DFT results

| compound | space group | method | atomic volume [Å³ per atom] | lab value |
|---|---|---|---|---|
| K2NaRhH6 | P-3m1 | r²SCAN | 16.5 | - |
| Li<sub>3</sub>Zn<sub>2</sub>PtO<sub>6</sub> | C2/m, #12 | r²SCAN | 9.3 | - |
| Sc2PdSn2 | C2/m | r²SCAN | 21.7 | - |
| C<sub>2</sub>H<sub>7</sub>N<sub>4</sub>SBr | P-1, #2 | r2SCAN+rVV10 | 10.8 | volume = 11.47 Å³/atom (295 K, diffraction) |
| RbLiSiH<sub>6</sub> | P312, #149 | r²SCAN | 12.6 | - |
| ZrTi<sub>2</sub>Pd<sub>4</sub>As<sub>4</sub> | Pm, #6 | r²SCAN | 17.3 | - |
| C<sub>13</sub>H<sub>14</sub>CuN<sub>4</sub>O<sub>2</sub>S | P-1, #2 | r2SCAN+rVV10 | 9.7 | - |
| Sc2MgRh4Ga | R-3m | r²SCAN | 15.2 | - |
| TlAgUSe<sub>3</sub> | Cmcm, #63 | r2SCAN+rVV10 | 26.8 | - |
| AlSbO<sub>3</sub> | P2<sub>1</sub>2<sub>1</sub>2<sub>1</sub>, #19 | r2SCAN+rVV10 | 15.1 | - |
| Sr<sub>2</sub>EuCu<sub>2</sub>NbO<sub>8</sub> | I4/mcm, #140 | r²SCAN | 12.4 | - |
| Ni<sub>6</sub>ZnSn | P-6m2, #187 | r²SCAN | 11.9 | - |